Calculated properties

fluorite-type plumbic oxide was studied in PET-OMAD-S (machine-learned potential), where its volume equals 12.7 Å³ per atom. Experimentally, PbO2 (P42/mnm) has a volume of 13.87 Å³/atom (diffraction).
ZrVFe2Ir2Ga2 (P-4m2) was studied in DFT-r2SCAN, where its density of states within about 0.2 eV of the Fermi level equals 0.392 states/eV per atom, its spin polarisation near the Fermi level equals 24.19 % and its largest spin moment on one atom equals 1.157 μB.
Cd3Zn5S4Se4 (P3m1) (at 6 GPa) was studied in DFT-r2SCAN, where its theoretical smallest direct gap equals 1.385 eV.
Within DFT (LDA), α-tin(II) oxide (P4/nmm) (+1.2% uniaxial strain along [110]) is found to have a density of states within about 0.2 eV of the Fermi level of 0.065 states/eV per atom, an energy relative to the unstrained cell of 1.349 meV/atom and a uniaxial stress, positive in tension of 2.212 GPa.
Within DFT-r2SCAN, Mo2WGa3O12 (C2/m) is found to have a volume of 10.6 Å³ per atom.
Within DFT-r2SCAN, Sc2ZnSnN4 (Pm) (remark: doubtful) is found to have a hole mass (harmonic mean over directions) of 1.646 m_e.
Zr6CrSb2 (P-62m) (-0.5% uniaxial strain along [1-100]) was studied in PET-OMat-S (machine-learned potential), where its energy relative to the unstrained cell equals 0.130 meV/atom and its uniaxial stress, positive in tension equals -0.467 GPa.
Within PET-MAD-S 1.6 (machine-learned potential), lithium aluminum disulfide (R3m) is found to have a formation energy of -1.40 eV per atom.
Within PBEsol+DMFT, Ti2Ag (I4/mmm) (+1.5% uniaxial strain along [100], other dimensions held) is found to have a largest lasting moment of a d shell in the paramagnet of 0.109 μB, a largest instantaneous moment of a d shell of 1.681 μB and a mass enhancement of the quasiparticles of 1.175.
A 2D sheet of WSnSeS3 was studied in DFT (LDA) (remark: doubtful), where its work function equals 5.73 eV.
Sr2MgPd4Sb3 (P-4m2) was studied in PET-MAD-S 1.6 (machine-learned potential), where its lowest optical phonon at the zone centre (negative if imaginary) equals 33.79 cm⁻¹.
Sn3Pb6Si5 (R3m) was studied in PET-MAD-S 1.6 (machine-learned potential), where its formation energy equals 0.33 eV per atom.